crystal & symmetry & system & method & remark & result & observed \\
\hline
MnCr$_{2}$TeO$_{8}$ & Cmmm, no. 65 & neutral vacant O site ($\mathrm{Va_{O}}$) (next to 2 Cr and 1 Te), 24-atom simulation cell, with respect to the elemental phases & HSE06 & not the ground state; doubtful: it includes the strain energy of another functional's geometry & E$_{f}$ 3.0 eV & - \\
Hf2ZrAgN & P4/mmm & - & vdW-DF2 & - & near-Fermi-level density of states (DOS, window half-width ≈ 0.4 eV) 0.592 states/eV per atom & - \\
RbPtO$_{6}$I & P312, no. 149 & - & HSE06 & - & lattice parameter a 5.166 Å; unit-cell parameter c 6.444 Å; ρ 5.614 g/cm3; average distance from each atom to its closest neighbor 2.017 Å; minimum distance between any two atoms 1.895 Å & - \\
Mg$_{3}$Y$_{3}$IrPt$_{2}$ & P31m, no. 157 & neutral vacant Mg site ($\mathrm{Va_{Mg}}$), 27 atoms/cell & mBEEF & - & near-Fermi-level density of states (DOS, window half-width ≈ 0.4 eV) 0.606 states/eV per atom & - \\
Sn2PtS6 & C2/m & sheet, 2 layers & r2SCAN+D3(BJ) & doubtful & harmonic average of the effective mass of holes over crystal directions 0.508 m_e & - \\
Y2Rh3GaGe4 & P-4m2 & Pb substituting for Ga, 1 in 4 & PBEsol & - & ΔE$_{sub}$ 1.4 eV & - \\
Hf2TiSe6 & - & sheet & r2SCAN & - & ionization energy 5.7 eV & - \\
TiWAs$_{2}$ & Pmc2$_{1}$, no. 26 & - & MGGAC & - & near-Fermi-level density of states (DOS, window half-width ≈ 0.4 eV) 0.395 states/eV per atom & - \\
B20 RuGe & - & - & r2SCAN & - & lattice parameter a 4.857 Å; ρ 10.07 g/cm3; average distance from each atom to its closest neighbor 2.450 Å; Ru–neighbour distance averaged over the 13 closest atoms 2.779 Å & a = 4.847 Å (X-ray diffraction) \\
SrAg$_{2}$In$_{5}$ & - & film, in (010) orientation,, approximately 12 Å thick, indexed in the ordered unit cell, with Pb on the outermost In sites & HSE06 & - & calculated energy band gap 0.0 eV & - \\
Co$_{3}$Pt$_{2}$Al & P4/mmm, no. 123 & - & BLYP & - & near-Fermi-level density of states (DOS, window half-width ≈ 0.2 eV) 1.217 states/eV per atom; spin polarisation near the Fermi level -61.35 %; maximum local spin moment 1.837 μ_B & - \\
MoSi2C3 & P63mc & neutral C-on-Si antisite (site 1 of 2), 48-atom cell & r2SCAN & - & average outward displacement of the defect's nearest neighbors -0.194 Å; maximum displacement of a host atom from its unrelaxed position 0.196 Å & - \\
ordered Mg$_{0.25}$Cd$_{0.25}$Zn$_{0.5}$O & I$\bar{4}$m2, no. 119 & - & HSE06 & - & calculated direct gap E$_{g}$,dir 3.686 eV & - \\
CsRbPtC2 & P3m1 & neutral C interstitial, 30-atom cell, from the pure elements & PBEsol & doubtful & E$_{f}$ 2.8 eV & - \\
ZrSeS & Imma, no. 74 & - & LDA & doubtful: it includes the strain energy of another functional's geometry & formation energy -1.5 eV atom⁻¹ & - \\
LiCd$_{2}$GaSe$_{4}$ & I$\bar{4}$, no. 82 & Zn on the Li site ($\mathrm{Zn_{Li}}$), 1-in-4 replacement & MACE-MPA-0 (machine-learned potential) & - & ΔE$_{sub}$ 1.3 eV & - \\